PBE gives a neutral O vacancy defect (Vac$_\text{O}$) (site 4 of 6) in Hf1 Nb2 O8 Zr1 (#25) (24-atom supercell, elemental reference states) (remark: doubtful: it includes the strain energy of another functional's geometry) a formation energy of 4.2 eV.
PBE predicts that a neutral Ir-on-Hf antisite in HfIr3 (Pm-3m) (32-atom cell) has a density of states within about 0.4 eV of the Fermi level of 0.696 states/eV per atom.
PBEsol gives Ni2 S2 Tl1 (#139) a density of states within about 0.2 eV of the Fermi level of 0.881 states/eV per atom.
PBEsol gives a neutral O vacancy defect (Vac$_\text{O}$) (next to 6 Mg) in Mg3 O4 Zn1 (#221) (cell size N$_{atoms}$ = 32) a computed widest gap near the Fermi level of 1.426 eV and a computed gap between filled and empty levels of 1.426 eV.
PBE predicts that a Bi substitutional on Cd (Bi$_\text{Cd}$) in Cd1 Te2 Zn1 (#156) (on 1 of 9 sublattice sites) (remark: doubtful) has a net spin moment of the cell of 0.498 μB and a largest spin moment on one atom of 0.107 μB.
PBE+D3(BJ) predicts that a Sb substitutional on Pt (Sb$_\text{Pt}$) in Pt1 S3 Se1 Sn1 (#156) (doped with 25% antimony, biaxially strained by -0.8% in the ordered crystal's own (0001) plane) has a lattice constant a of 3.618 Å, a lattice constant c of 11.25 Å, a mean distance from the doped site to its 6 nearest neighbours of 2.598 Å and a change in volume per atom of 1.011 %.
Experimentally, LaSi (Pnma) has a = 8.38, b = 3.99, c = 6.02 Å (diffraction, on the paper's own axes). PBEsol predicts that FeB-type LaSi has a lattice constant a of 8.351 Å, a lattice constant b of 3.962 Å and a lattice constant c of 5.987 Å.
PBEsol predicts that a neutral Ga vacancy defect (Vac$_\text{Ga}$) (4-fold site) in Ga1 Lu1 O3 (#8) (cell size N$_{atoms}$ = 30) has a net spin moment of the cell of 3 μB and a largest spin moment on one atom of 0.459 μB.
Experiment gives MoS2 (P63/mmc) an electron affinity of 4 eV. LDA gives a sheet of 3R-MoS2 (R3m) (3 layers) (remark: doubtful) an electron affinity of 4.4 eV.
optB88-vdW gives an ilmenite NaSbO$_{3}$(11$\bar{2}$0) slab (slab thickness = 5.3 Å) an electron affinity of 4.6 eV.
PET-MAD-S 1.6 (machine-learned potential) gives a Cl1 K1 O3(100) slab (#62) (slab thickness = 20.7 Å) a surface energy of 0.1 J/m2.
PBEsol predicts that a neutral Hf vacancy defect (Vac$_\text{Hf}$) (4-fold site) in Au1 Co1 Hf2 Sn2 (#160) (cell size N$_{atoms}$ = 24) has a mean outward shift of the defect site's first shell of neighbours of -0.001 Å and a largest shift of a host atom of 0.131 Å.
LDA predicts that Li1 Na1 Nb1 O6 Ta1 (#146) has an electron effective mass of 1.14 m_e.
r2SCAN predicts that Ge7 Si4 Sn1 (#156) has a formation energy of 0.1 eV/atom.
vdW-DF2 gives Mo2 S1 Se2 Te1 (#156) a computed widest gap near the Fermi level of 0.483 eV and a computed gap between filled and empty levels of 0.483 eV.
r2SCAN gives a neutral Si vacancy defect (Vac$_\text{Si}$) (site 2 of 6) in Ge5 Si6 Sn1 (#156) (36-atom supercell, elemental reference states) (remark: doubtful) a formation energy of 0.5 eV.
optB88-vdW predicts that Na4Ni2AlGaF14 (C2/m) (remark: not the ground state) has a magnetic moment of 0.2 μB/atom.
PBEsol gives a film, in (001) orientation, of La1 Te1 (film thickness ~10 Å) a work function of 2.6 eV.
As measured, undoped C (diamond, Fd-3m) has a band gap of 5.5 eV. HSE06@PBE gives Si at a substitutional site (Si$_\text{C}$) in cubic diamond (C) (on 1 of 54 sublattice sites) a computed widest gap near the Fermi level of 4.974 eV and a computed gap between filled and empty levels of 4.974 eV.
r2SCAN+D3(BJ) predicts that B3 In1 N2 P2 (#11) has a volume of 14 Å³/atom.
PBEsol predicts that a Mg1 O2 Zn1(110) slab (#123) (slab thickness = 8.5 Å) has an ionization potential of 4.6 eV.
MS2 predicts that C2 Cu2 Mg1 Zr1 (#123) has a density of states within about 0.4 eV of the Fermi level of 0.462 states/eV per atom.
rSCAN predicts that a neutral N interstitial in theta-Al2Cu (I4/mcm) (24-atom cell, Al-rich) (remark: doubtful: it includes the strain energy of another functional's geometry) has a formation energy of -1.4 eV.
PBEsol predicts that a neutral Ta vacancy in TaWSi4 (C2/m) (36-atom cell, from the pure elements) (remark: doubtful: it includes the strain energy of another functional's geometry) has a formation energy of 4.4 eV.
HSE06@PBE gives an Al1 As2 Ga1(100) slab (#31) (slab thickness = 6.0 Å) a computed smallest direct gap of 0.945 eV.
PBEsol gives the (001) surface of rutile WO2 (P42/mnm) (6.8 Å film) (remark: doubtful: it includes the strain energy of another functional's geometry) a surface energy of 1.8 J/m2.
PET-OMat-S (machine-learned potential) predicts that a sheet of In2SbBi (P4mm) (1 layer) (remark: doubtful: it includes the strain energy of another functional's geometry) has a formation energy of 0.1 eV/atom.
PBE predicts that a Nb1 Sc1 Si2(010) slab (#26) (slab thickness = 15.6 Å) has a work function of 3.7 eV.
revPBE predicts that C1 Ge1 Si2 (#115) (remark: doubtful: the cell and its end members may not have kept one structure) has an energy of mixing from SiGe and SiC in the F-43m structure of 440.0 meV/atom.
PBE+D3(BJ) predicts that Bi2 S3 Sb2 Se3 (#8) has a mean distance from S to its 3 nearest neighbours of 2.842 Å.
PBEsol gives a C3 Hf2 Ta1(10$\bar{1}$0) slab (#164) (slab thickness = 8.3 Å) a density of states within about 0.2 eV of the Fermi level of 0.332 states/eV per atom.
r2SCAN gives a neutral Sn-on-Hf antisite defect (Sn$_\text{Hf}$) in Hf$_{2}$CSn MAX phase (cell size N$_{atoms}$ = 32) a density of states within about 0.4 eV of the Fermi level of 0.328 states/eV per atom.